r²SCAN predicts that ordered Mg0.25Cd0.5Zn0.25S0.25Te0.75 (Amm2, orthorhombic) has a cell volume per atom of 30 Å³ per atom.
GGA-PBEsol gives Pt2AgAu5 (I4/mmm, tetragonal) (-1% uniaxial strain parallel to [110]) a cell volume per atom of 16 Å³ per atom.
PET-OMat-S (machine-learned potential) predicts that ScGa (P21/m, monoclinic) has a cell volume per atom of 20 Å³ per atom. When ScGa (Cmcm) is measured, the volume is 19.98 Å³/atom (diffraction).
DFT-LDA predicts that ordered AlP0.5As0.25Sb0.25 (R3m, rhombohedral) (biaxially strained by -1.5% in the (0001) plane) has a cell volume per atom of 22 Å³ per atom.
AM05 predicts that L12 Pd3Sn (Pm-3m, cubic) (biaxially strained by +3.6% in the (001) plane) has a cell volume per atom of 16 Å³ per atom. When unstrained Pd3Sn (Pm-3m) is measured, the volume is 15.61 Å³/atom (diffraction).
GGA-PBEsol predicts that Ba3Al2MoO9 (P-3m1, trigonal) (at p = 4 GPa) has a cell volume per atom of 12 Å³ per atom.
r²SCAN gives CaCuPtSi2 (I-4m2, tetragonal) a cell volume per atom of 17 Å³ per atom.
PET-MAD-S 1.6 (machine-learned potential) gives TaP (I41md) (-2.4% uniaxial strain along [001]) a cell volume per atom of 16 Å³ per atom.
PET-OMat-S+D3(BJ) (machine-learned potential) predicts that K2Li4LaAcAs4 (C2/m, monoclinic) has a cell volume per atom of 24 Å³ per atom.
MACE-MPA-0 (machine-learned potential) gives Sc2ZrInO (P4/mmm, tetragonal) a cell volume per atom of 18 Å³ per atom.
AM05 gives Cu4TiTe2S2 (Fmm2, orthorhombic) a cell volume per atom of 20 Å³ per atom.
GGA-PBEsol predicts that Li4SrAs2 (R-3m) has a cell volume per atom of 19 Å³ per atom.
AM05 predicts that BaPdCuGa (R3m, rhombohedral) has a cell volume per atom of 23 Å³ per atom.
GGA-PBEsol predicts that Al3PAsSb (C222) has a cell volume per atom of 24 Å³ per atom.
PET-OMAD-S (machine-learned potential) predicts that TaAu (P4/nmm, tetragonal) (+2.4% uniaxial strain parallel to [100]) has a cell volume per atom of 17 Å³ per atom.
r²SCAN predicts that LaSbO4 (I41/a, tetragonal) has a cell volume per atom of 14 Å³ per atom.
GGA-PBEsol gives InGaAl2N4 (Amm2) a cell volume per atom of 12 Å³ per atom.
MS-B86bl gives TiRh4 (I4/mmm) a cell volume per atom of 14 Å³ per atom.
r²SCAN predicts that Ba2Ir2RhAuB4 (C222, orthorhombic) has a cell volume per atom of 18 Å³ per atom.
r2SCAN+rVV10 predicts that GeV2S4Se2 (P-3m1, trigonal) has a cell volume per atom of 19 Å³ per atom.
GGA-PBEsol predicts that YAgGe2S4 (P2/m, monoclinic) has a cell volume per atom of 20 Å³ per atom.
HISS predicts that Mo3NbN4 (I4/mmm, tetragonal) has a cell volume per atom of 10 Å³ per atom.
rVV10 predicts that NbMoSeTe3 (P3m1, trigonal) (biaxially strained by +3% in the (0001) plane) has a cell volume per atom of 27 Å³ per atom.
GGA-PBEsol gives In2SnS (R-3m, rhombohedral) a cell volume per atom of 25 Å³ per atom.
HSE gives CaCu2P4 (I4/mmm, tetragonal) a cell volume per atom of 18 Å³ per atom.
mBEEF predicts that ScPtPdIn (F-43m, cubic) (biaxially strained by -3.6% in the (111) plane) has a cell volume per atom of 17 Å³ per atom.
r²SCAN gives Ca2MgSe3 (Cc, monoclinic) a cell volume per atom of 32 Å³ per atom.
AM05 predicts that LaAlF6 (Fm-3m, cubic) has a cell volume per atom of 18 Å³ per atom.
DFT-LDA gives Ti6PdAs2 (P-62m) a cell volume per atom of 15 Å³ per atom.
HSE predicts that Ca3Ag2Zn (Cmmm, orthorhombic) has a cell volume per atom of 26 Å³ per atom.
r²SCAN gives Hf2ZrTi3N6 (C2/m, monoclinic) (at p = 12 GPa) a cell volume per atom of 10 Å³ per atom.
HSE predicts that KAuSe2 (P4/mbm, tetragonal) has a cell volume per atom of 29 Å³ per atom. In experiments on KAuSe2 (P4/mbm), the volume is 27.16 Å³/atom (diffraction).